Calculated properties

Q: What does GFN1-xTB (tight binding) give for Zr2Pt3S2Se8 (P-3m1, no. 164) (remark: doubtful: it relaxed to a cell whose proportions differ from the given one's by over 8%)?
A: The cell volume per atom is 20.0 A^3/atom.

Q: What does DFT (r2SCAN) give for CsK (Pm-3m, no. 221) (-3% (001) biaxial strain)?
A: The cell volume per atom is 98.0 A^3/atom.

Q: What does DFT-PBE give for caesium silver antimony chloride (P4/mmm, no. 123) (under 6 GPa)?
A: The cell volume per atom is 27.2 A^3/atom.
Experiment gives Cs2AgSbCl6 (Fm-3m) at ambient pressure a volume of 30.32 Å³/atom (213 K, diffraction).

Task: estimate the DFT (r2SCAN) result for BaSrTiPbO6 (Pmm2, no. 25) (+2.4% (001) biaxial strain).
Answer: cell volume per atom 14.5 A^3/atom

Task: estimate the DFT-PBEsol result for TeSe5 (P1, no. 1) ([001] axis strained uniaxially by -2%).
Answer: cell volume per atom 25.2 A^3/atom

Task: estimate the PET-OMAD-S (machine-learned potential) result for PbSn (Pm-3m, no. 221).
Answer: cell volume per atom 28.0 A^3/atom

Task: estimate the PET-OMAD-S (machine-learned potential) result for Ag3Cu3Sn2 (Pmm2, no. 25) (-2% (001) biaxial strain).
Answer: cell volume per atom 15.8 A^3/atom

Task: estimate the MACE-MPA-0+D3(BJ) (machine-learned potential) result for Mo2Se3Te (P3m1, no. 156).
Answer: cell volume per atom 21.3 A^3/atom

Task: estimate the rev-vdW-DF2 result for MoAsBr (P-6m2, no. 187).
Answer: cell volume per atom 20.0 A^3/atom

Q: What does DFT-PBEsol give for Cs2PtC2 (P-3m1, no. 164)?
A: The cell volume per atom is 28.2 A^3/atom.
In experiments on it, the volume is 28.71 Å³/atom (diffraction).

Q: What does DFT (r2SCAN) give for half-Heusler magnesium silver antimonide?
A: The cell volume per atom is 23.0 A^3/atom.
In the lab, MgAgSb (I-4c2) shows a volume of 22.27 Å³/atom (diffraction).

Task: estimate the DFT-PBEsol result for BaMg4La (F-43m, no. 216).
Answer: cell volume per atom 29.6 A^3/atom

Q: What does PW91 give for fcc indium metal?
A: The cell volume per atom is 27.5 A^3/atom.
Experimentally, In (I4/mmm) has a volume of 26.14 Å³/atom (diffraction).

Q: What does GFN1-xTB (tight binding) give for Al2PAs (R3m, no. 160)?
A: The cell volume per atom is 21.5 A^3/atom.

Task: estimate the DFT-PBE result for Dy3Zr7Cr3As3 (P-62m).
Answer: cell volume per atom 21.3 A^3/atom

Task: estimate the DFT-PBEsol result for PbSc2ZrO6 (P4/mmm).
Answer: cell volume per atom 12.4 A^3/atom

Task: estimate the PET-MAD-S 1.6 (machine-learned potential) result for TaGeC2 (P6_3mc, no. 186).
Answer: cell volume per atom 13.2 A^3/atom

Task: estimate the SevenNet-l3i5+D3(BJ) (machine-learned potential) result for InAlO3 (C2/m, no. 12) (under 2 GPa).
Answer: cell volume per atom 11.8 A^3/atom

Task: estimate the DFT (LDA) result for diamond (carbon).
Answer: cell volume per atom 5.5 A^3/atom
When it is measured, the volume is 5.67 Å³/atom (283 K, diffraction).

Q: What does PET-OMat-S (machine-learned potential) give for barium dihydride (P-62m, no. 189)?
A: The cell volume per atom is 18.6 A^3/atom.
In experiments on BaH2 (Pnma), the volume is 18.54 Å³/atom (diffraction).

Q: What does DFT (LDA) give for ScIn2P2As (P-6m2)?
A: The cell volume per atom is 26.5 A^3/atom.

Q: What does DFT (r2SCAN) give for InGaBi2 (P4/mmm, no. 123)?
A: The cell volume per atom is 27.5 A^3/atom.

Task: estimate the DFT-PBE result for Al2AsSb (R3m, no. 160).
Answer: cell volume per atom 26.8 A^3/atom

Q: What does DFT-PBEsol give for Sc2GaAlS6 (R3, no. 146)?
A: The cell volume per atom is 19.2 A^3/atom.